First-principles data

We ran HSE06 on ordered Al₀.₅Ga₀.₅B₂ in Fddd, orthorhombic and found that its calculated band gap Eg is 0.00 eV.
When VSnS₃Se in Ima2, orthorhombic ((001)-plane biaxial strain: -1%) is calculated with PBEsol+DMFT, the calculated band gap Eg is 0.00 eV.
We ran HSE06 on SnZrSe₃Te in Pm, monoclinic and found that its calculated band gap Eg is 0.00 eV.
When Hf₃Ta₂WN₆ in P3m1, trigonal is calculated with HSE06, the calculated band gap Eg is 0.00 eV.
When C₁₂Cl₈N₄S₂ in C2/m, monoclinic (at 3 GPa) is calculated with N12, the calculated band gap Eg is 0.16 eV.
We ran PBEsol on ScAl3C3 in P63/mmc and found that its calculated band gap Eg is 0.00 eV.
We ran GFN1-xTB (tight binding) on SnGe4Si7 in Cm (-1% biaxial strain in the (010) plane) and found that its calculated band gap Eg is 0.16 eV.
We ran HSE06 on MgCdCo₂Ni₂In₂ in P4̄m2, tetragonal (at 6 GPa) and found that its calculated band gap Eg is 0.00 eV.
We ran PBEsol+SOC on double perovskite Cs₂NaSmCl₆ (at 8 GPa) (remark: doubtful: so small a gap may close between the k-points) and found that its calculated band gap Eg is 0.08 eV. In experiments on Cs2NaSmCl6 (Fm-3m), the optical gap is 4.71 eV (nanostructure, UV-vis absorption).
We ran LDA on BaAuSn₃ in I4mm, tetragonal and found that its calculated band gap Eg is 0.00 eV.
We ran r²SCAN+rVV10 on Ir₂NiCuAl₄ in Amm2, orthorhombic and found that its calculated band gap Eg is 0.00 eV.
When MnIr₃ in I4/mmm, tetragonal (up-up-down spin configuration) is calculated with v2-sregTM, the calculated band gap Eg is 0.00 eV.
When gamma-TiAl in P4/mmm (+4.5% shear strain between [110] and [001]) is calculated with HSE06, the calculated band gap Eg is 0.00 eV. As measured, unstrained TiAl (phase not stated) has a band gap of 0 eV (metallic, no gap).
When WMo5N3 in P3m1 (+3% biaxial strain in the (0001) plane) is calculated with HSE06, the calculated band gap Eg is 0.00 eV.
When Rb3TaTe4 in I-43m (+3.6% biaxial strain in the (001) plane) is calculated with vdW-DF2, the calculated band gap Eg is 1.29 eV.
We ran MGGAC on rhombohedral perovskite lanthanum aluminate ((101̄0)-plane biaxial strain: +2%) and found that its calculated band gap Eg is 4.51 eV. Experiment gives unstrained LaAlO3 (R-3c) a band gap of 5.6 eV (single crystal, optical measurement).
When PdCdCu₃ in C2/c, monoclinic is calculated with HSE12, the calculated band gap Eg is 0.00 eV.
When Ba3CaAg4Se2Te2F4 in I4mm (+2.4% biaxial strain in the (001) plane) is calculated with HSE06, the calculated band gap Eg is 1.91 eV.
We ran HSE06 on ordered NbTe₁.₂₅S₀.₇₅ in Cm, monoclinic and found that its calculated band gap Eg is 0.00 eV.
We ran r²SCAN on NaLaIn₂I₆ in R3, rhombohedral (ε_[0001] = -1.5%, uniaxial) and found that its calculated band gap Eg is 2.82 eV.
When 3R-molybdenum diselenide in R3m, rhombohedral is calculated with LDA, the calculated band gap Eg is 0.82 eV. In experiments on MoSe2 (R3m), the optical gap is 1.54 eV (nanostructure, 1 layer, photoluminescence).
When Ti₈In in I4/mmm, tetragonal is calculated with PBEsol, the calculated band gap Eg is 0.00 eV.
We ran TPSS on C40 molybdenum disilicide (remark: doubtful: the gap is so narrow that the bands may be crossed or inverted) and found that its calculated band gap Eg is 0.09 eV.
We ran CAM-B3LYP on Cs₄Ag₂AsP in Amm2, orthorhombic and found that its calculated band gap Eg is 4.13 eV.
When ordered Mg₀.₄Zn₀.₆Se in Imm2, orthorhombic (in the Mg₂Zn₃S₅ lattice) is calculated with GW (G₀W₀@r²SCAN), the calculated band gap Eg is 3.82 eV.
When Cr₃C₂ (chrome carbide) in Cmcm, orthorhombic (ε_[010] = -1.2%, uniaxial) is calculated with HSE12, the calculated band gap Eg is 0.00 eV. Experimentally, unstrained Cr3C2 (Pnma) has a band gap of 0 eV (metallic, no gap).
When Cd₄MnPd₅ in P4/mmm, tetragonal (FM) is calculated with v2-sregTM, the calculated band gap Eg is 0.00 eV.
We ran HSE06 on WCo₄Ga₃ in P4/mmm, tetragonal and found that its calculated band gap Eg is 0.00 eV.
We ran mBEEF on La₃ScPt₄ in P4/mmm, tetragonal and found that its calculated band gap Eg is 0.00 eV.
When C₆H₁₂N₂O₄Sn in C2/c, monoclinic is calculated with optB88-vdW, the calculated band gap Eg is 3.79 eV.
We ran HSE06 on MgHgZn₃Se₅ in Imm2, orthorhombic and found that its calculated band gap Eg is 1.73 eV.
We ran HISS on Sc₂HfZr₃Zn₆ in I4mm, tetragonal ((001)-plane biaxial strain: +1%) and found that its calculated band gap Eg is 0.00 eV.